formula	symmetry	case	functional	remark	result	measured
Pb2SnTiO6	Pmm2	+2.25% shear strain between [100] and [010]	PET-OMat-S (machine-learned potential)	-	strain energy E_s 1.821 meV/atom; shear stress σ_s 1.728 GPa	-
Cs₂Ni₃P₂I₂	Fmm2, no. 42	P = 2 GPa	PBEsol	-	volume per atom 25.5 Å3/atom	-
cubic perovskite BaNbO₃	-	ε_biax = -1% in the (001) plane	PBE	-	volume per atom 13.9 Å3/atom	unstrained BaNbO3 (Pm-3m): volume = 13.18 Å³/atom (diffraction)
ordered Hf₀.₅Zr₀.₅SnSe₄	-	two-dimensional crystal, lattice parameters set to HfZrSn₂S₈ values	HSE06	-	ionization potential (IP) 5.99 eV	-
LaLuAl₂O₆	R32, no. 155	-	PBEsol	-	conduction-band effective mass 1.56 m_e	-
ScInO₃	R3c, no. 161	P = 6 GPa	PBEsol	-	static dielectric constant 15.2	-
MnNiP	P-62m, no. 189	(0001) plane strained biaxially by +1.6%, remaining dimensions unchanged	PBE+rVV10L	-	N(E) within ~0.2 eV of E_F 0.711 states/eV per atom; spin polarization near E_F -48.61 %; maximum local spin moment 2.523 μB	-
MnP-type FeAs	-	-	PBE	-	maximum local spin moment 1.148 μB	ordered moment = 0.5 μB (MnP type, for Fe, double-helical spin order)
orthorhombic perovskite BaTiO₃	-	P = 5 GPa	MACE-MPA-0 (machine-learned potential)	-	volume per atom 12.9 Å3/atom	BaTiO3 (Amm2) at ambient pressure: volume = 12.85 Å³/atom (diffraction)
cubic BaZrO₃	-	-	PBE	-	volume per atom 15.2 Å3/atom	volume = 14.73 Å³/atom (diffraction)
ordered InP₀.₇₅As₀.₂₅	Amm2, no. 38	+1% [001] uniaxial strain	MACE-MPA-0 (machine-learned potential)	-	strain energy E_s 0.375 meV/atom; uniaxial stress (tension positive) 0.447 GPa	-
PtCuAl	F-43m, no. 216	-	PBE	-	N(E) within ~0.2 eV of E_F 0.424 states/eV per atom; mean carrier speed at the Fermi energy 8.759 10⁵ m/s	-
alpha-LiAlO₂	R-3m, no. 166	ε_biax = +1% in the (0001) plane	WC	-	lowest optical phonon frequency at Γ (imaginary shown as negative) 248.8 cm⁻¹	-
ordered AlSe₀.₅S₀.₅	-	two-dimensional crystal	PBE	-	calculated E_g 2.04 eV	-
EuNiF4	Cmc21	-	PBE+U	-	formation enthalpy -3.23 eV/atom	-
ScSbSe₂Te	R3m, no. 160	-	PBE+D3(BJ)	-	isotropic shear modulus μ (Hill approximation) 27.34 GPa; modulus of elasticity (Hill average) 67.71 GPa; elastic constant C11 89.08 GPa; elastic constant C12 24.07 GPa; elastic constant C13 24.08 GPa	-
TaNb₅Bi₆	Cm, no. 8	-	LDA	-	volume per atom 22.0 Å3/atom	-
Ni₂In₃	P-3m1, no. 164	P = 16 GPa	PBEsol	-	(V − V_0)/V_0 -10.41 %	-
Cr2Mn5SbO12	C2/m	-	PBE+U	-	formation enthalpy -1.98 eV/atom	-
BaTeSe	Fmmm, no. 69	-	HSE06@PBE	-	calculated E_g 1.11 eV	-
HfNbO₄	R-3m, no. 166	+2.4% [0001] uniaxial strain	r²SCAN	-	N(E) within ~0.2 eV of E_F 0.892 states/eV per atom; strain energy E_s 2.499 meV/atom; uniaxial stress (tension positive) 4.152 GPa	-
ordered CuIn₀.₅Ga₀.₅O₂	P-3m1, no. 164	-	HSEsol	-	calculated E_g 1.58 eV	-
AlN	F-43m	on the lattice of GaN	LAK	without LO-TO splitting	highest Γ-point phonon frequency 567 cm⁻¹	AlN (F-43m): highest zone-centre phonon = 646 cm⁻¹ (film, infrared spectroscopic ellipsometry)
CdMn₂O₃	C2/m, no. 12	spin-polarized, FM	LDA	doubtful: it includes the strain energy of another functional's geometry	formation enthalpy -1.32 eV/atom	-